Calculated properties

MgZr(PO4)2·4H2O (P-1) by r2SCAN+rVV10 → shear modulus μ 32 GPa, modulus of elasticity 76 GPa
monoclinic CrUSe<sub>4</sub> (P2<sub>1</sub>/m) by r2SCAN+rVV10 → maximum atomic magnetic moment μ<sub>max</sub> 2.89 μB, saturation magnetisation μ_0M_s 0.00 T, absolute spin polarisation at the Fermi level 0.00 %, energy advantage of parallel spin alignment over the best alternative arrangement -5 meV per magnetic atom
Pd6Hg2B (Fm-3m), (111) surface, slab: large by r²SCAN → r²SCAN adsorption energy of CH 2.65 eV
LiCaN (Pnma), neutral N vacancy, N-rich by r²SCAN → formation energy 3.50 eV
In2GeTe (R-3m), neutral Te vacancy by r2SCAN+rVV10 → M<sub>tot</sub>(with vacancy) − M<sub>tot</sub>(pristine) 0.00 μB
cubic Gd<sub>2</sub>Sn<sub>2</sub>O<sub>7</sub> (Fd-3m) by r²SCAN → shear modulus μ 99 GPa, modulus of elasticity 251 GPa
tetragonal Mg<sub>8</sub>Sn<sub>7</sub>CAs<sub>16</sub> (I-4) by HSEsol → average volume per atom 25.6 A^3/atom
monoclinic ZrSnO<sub>4</sub>(1 1 1) (P2/c) by r²SCAN → surface energy σ 1.31 J/m^2
tetragonal Ag<sub>5</sub>Au<sub>4</sub> (I4/mmm) by r²SCAN → net magnetic moment μ 0.00 μ_B/atom
Y4BSe3 (Cmmm), (201) surface by r²SCAN → work function Φ 2.97 eV
Y3In5 (Cmcm), (111) surface by r²SCAN → r2SCAN-calculated energy of nondissociative adsorption of H<sub>2</sub> -0.22 eV
rhombohedral TaNi (R-3m) by r²SCAN → lowest formation energy of an A<sub>B</sub> + B<sub>A</sub> antisite defect pair -0.53 eV
tetragonal Ta<sub>5</sub>GaB<sub>2</sub> (I4/mcm) by r²SCAN → heat of formation -0.57 eV atom⁻¹
hexagonal Hf<sub>3</sub>Nb<sub>2</sub>Ge<sub>3</sub> (P6<sub>3</sub>/mcm) by r²SCAN → average vacancy-set energy 2.24 eV
CsAgS3 (C2/c) by r2SCAN+rVV10 → calculated VBM–CBM gap 1.44 eV
tetragonal Bi<sub>16</sub>O<sub>25</sub>(0 0 1) (I-42m) by r²SCAN (remark: perhaps lowered by a distortion) → surface energy σ 0.44 J/m^2
famatinite Cu<sub>3</sub>SbS<sub>4</sub> (I-42m) by r2SCAN0 → calculated E<sub>g</sub>^dir 1.74 eV, ρ<sub>calc</sub> 4.72 g/cm^3, energy relative to competing phases -45 meV/atom; vs experiment: band gap 0.74 eV (famatinite, 298 K), density 4.687 g/cm³ (famatinite, 299 K, X-ray density)
orthorhombic Fe<sub>3</sub>Co<sub>3</sub>Si<sub>2</sub> (Pmmm) by r²SCAN → maximum atomic magnetic moment μ<sub>max</sub> 2.95 μB, saturation magnetisation μ_0M_s 1.47 T, absolute spin polarisation at the Fermi level 49 %, energy advantage of parallel spin alignment over the best alternative arrangement 110 meV per magnetic atom; vs experiment: Fe1.5Co1.5Si (alloy, Fm-3m): saturation moment per atom 1.405 μB (1.8 K, SQUID magnetometry)
LaAuO3 (C2/m) by HSE → calculated VBM–CBM gap 3.49 eV
pyrite-type RuTe<sub>2</sub> by r²SCAN → average volume per atom 22.2 A^3/atom; vs experiment: volume 21.75 Å³/atom (diffraction)
Cu2HgSnSeS3 (Cm), (001) surface by r²SCAN → surface energy σ 0.32 J/m^2
tetragonal NaAcS<sub>2</sub> (I4<sub>1</sub>/amd) by r2SCAN+rVV10 → K<sub>0</sub> 44 GPa
Hf18BC12O5 (Cm), no spin by r²SCAN → ρ<sub>calc</sub> 12.84 g/cm^3, cohesive energy 7.91 eV atom⁻¹, DOS at E<sub>F</sub> 0.194 per eV per atom
orthorhombic AgGaTeSe (I2<sub>1</sub>2<sub>1</sub>2<sub>1</sub>) by r2SCAN+rVV10 → average volume per atom 27.2 A^3/atom
Pr4SbTe3 (I4/mmm), (100) surface by r²SCAN (remark: on (100), next to Pr) → r2SCAN dissociative adsorption energy of NH<sub>3</sub> (adjacent fragments) -0.06 eV
tetragonal Ba<sub>3</sub>SnO<sub>5</sub> (P4/ncc) by HSE → average volume per atom 19.9 A^3/atom
Ti3PdO (I4/mcm) by r²SCAN → average volume per atom 13.7 A^3/atom
tetragonal Cs<sub>2</sub>MnF<sub>4</sub> (I4/mmm) by r2SCAN+U → ρ<sub>calc</sub> 4.76 g/cm^3, energy relative to competing phases -14 meV/atom
rhombohedral Ni<sub>2</sub>InSbO<sub>6</sub> (R3), temperature: 300 by Boltzmann equation in r2SCAN+rVV10 (remark: without scattering by spins) → isotropic average of the lattice thermal conductivity tensor at 300 K (Boltzmann transport, r2SCAN meta-GGA) 14.18 W/m·K, 300 K lattice thermal conductivity (LTC) in the lowest-κ direction from r2SCAN Boltzmann transport calculations 14.17 W/m·K, κ<sub>L</sub>,max/κ<sub>L</sub>,min at 300 K (r2SCAN, BTE) 1.00
CaCo4O8 (C2/m) by r2SCANh → heat of formation -1.58 eV atom⁻¹
orthorhombic Fe<sub>2</sub>Co<sub>5</sub>Be(0 2 1) (Pbam) by r²SCAN → surface energy σ 2.49 J/m^2
cubic ZnSc<sub>2</sub>O<sub>4</sub> (Fd-3m) by r²SCAN → optical dielectric constant calculated with r2SCAN 4.15